First-principles data

crystal & symmetry & system & theory & remark & result & measured \\
\hline
CuS2C2O6F6 & P-1 & - & r2SCAN+D4 & - & average volume per atom 12 Å³/atom & volume = 13.02 Å³/atom (diffraction) \\
RbAuF$_6$ & No. 148 & neutral interstitial fluorine, 24-atom supercell & r2SCAN meta-GGA & - & cell spin magnetic moment 1 Bohr magnetons; maximum spin magnetic moment on a single atom 0.693 Bohr magnetons & - \\
ScIrGa$_2$ & No. 63 & (110) surface plane, d$_{slab}$ = 11.5 Å & rMS-RPBEl & - & E$_{vac}$ − E$_F$ 3.4 eV & - \\
Mg$_3$S$_2$Se & No. 71 & (100) surface plane, d$_{slab}$ = 3.7 Å & HSE12s & - & CBM depth below vacuum 3.2 eV & - \\
MgCu2SiS4 & Pmn21 & Nb substituting for Cu, 1 in 8 & WC & - & cell spin magnetic moment 3.998 Bohr magnetons; maximum spin magnetic moment on a single atom 1.899 Bohr magnetons & - \\
ordered In$_{0.6}$Ga$_{0.4}$As & No. 5 & (100) surface plane, d$_{slab}$ = 9.4 Å & r2SCAN+D3(BJ) & doubtful: the cells may differ in a second way, such as a distortion that only some of them made, so their differences needn't come from the stated change & CBM depth below vacuum 4.1 eV & - \\
Ag$_2$GaAl$_6$ & No. 12 & - & GAM & - & N(E) within ~0.4 eV of E$_F$ 0.408 states/eV per atom & - \\
Mg$_5$In$_6$Al & No. 71 & - & HSE06 hybrid DFT & - & N(E) within ~0.4 eV of E$_F$ 0.357 states/eV per atom & - \\
ordered GaTe$_{0.5}$S$_{0.5}$ & - & 2D sheet & PET-MAD-S 1.6+D3(BJ) (machine-learned potential) & - & ω$_{max}$(Γ) of the simulation cell 333.9 1/cm & - \\
Mg3WRh4 & I4/mmm & - & HSE06 hybrid DFT & doubtful: it includes the strain energy of another functional's geometry & formation enthalpy -0.6 eV atom⁻¹ & - \\
chalcopyrite CdSiAs$_2$ & - & - & HSE06 hybrid DFT & - & G$_{Hill}$ 35.96 GPa; Hill-averaged Young's modulus 92.06 GPa; elastic stiffness c11 107.0 GPa; elastic stiffness c12 50.30 GPa; elastic stiffness c13 55.44 GPa; elastic stiffness c33 92.65 GPa & - \\
K2Po & Fm-3m & - & HSE12 & - & computed minimum vertical band gap 2.549 eV & - \\
BaPtAuBiSb & No. 11 & (010) surface plane, d$_{slab}$ = 9.6 Å & r2SCAN meta-GGA & - & E$_{vac}$ − E$_F$ 3.7 eV & - \\
RbK2PtO4 & I-4m2 & (100) surface, 9.5 Å film & MACE-MPA-0 (machine-learned potential) & - & surface formation energy 0.5 J/m² & - \\
PtCu$_3$ & No. 194 & (0001) surface plane, d$_{slab}$ = 10.6 Å & r2SCAN+SOC & doubtful & N(E) within ~0.2 eV of E$_F$ 0.412 states/eV per atom & - \\
ordered InAs$_{0.6}$Sb$_{0.4}$ & No. 12 & - & MACE-MPA-0 (machine-learned potential) & - & formation enthalpy 0.0 eV atom⁻¹ & - \\
La$_4$Fe$_2$AlGaC$_2$ & No. 139 & - & r2SCAN meta-GGA & - & average volume per atom 22 Å³/atom & - \\
Zr$_3$W$_3$Al$_2$C$_4$ & No. 156 & neutral tungsten antisite on the zirconium site (site 3 of 3), 48-atom supercell & HISS & - & N(E) within ~0.4 eV of E$_F$ 0.329 states/eV per atom & - \\
Pt$_5$NiGeSi$_2$ & No. 38 & (010) surface plane, d$_{slab}$ = 11.5 Å & PET-OMat-S (machine-learned potential) & - & surface formation energy 1.4 J/m² & - \\
MnAu$_5$Zn$_2$ & No. 55 & neutral manganese antisite on the zinc site, 32-atom supercell & r2SCAN meta-GGA & - & N(E) within ~0.4 eV of E$_F$ 0.333 states/eV per atom; degree of spin polarisation around E$_F$ -16.27 %; cell spin magnetic moment 21.63 Bohr magnetons; maximum spin magnetic moment on a single atom 4.335 Bohr magnetons & - \\
ScTa$_2$Al$_4$ & No. 139 & titanium replacing tantalum, 1/8 substitution & r2SCAN meta-GGA & - & N(E) within ~0.4 eV of E$_F$ 0.473 states/eV per atom & - \\
A-type Y2O3 & P-3m1 & P substituting for O (6-fold site), 1 in 18 & evGW0@r2SCAN & - & computed widest DOS gap near the Fermi level E$_F$ 2.668 eV; computed occupied-unoccupied gap 1.493 eV & undoped Y2O3 (bixbyite, Ia-3): band gap = 5.5 eV \\
InAl$_2$NP$_2$ & No. 119 & (100) surface plane, d$_{slab}$ = 5.6 Å & GGA-PBEsol & - & ionization potential 4.7 eV & - \\
NbTi$_2$SiC$_4$ & No. 156 & (11$\bar{2}$0) surface plane, d$_{slab}$ = 4.9 Å & rMS-RPBEl & doubtful: it includes the strain energy of another functional's geometry & surface formation energy 1.8 J/m² & - \\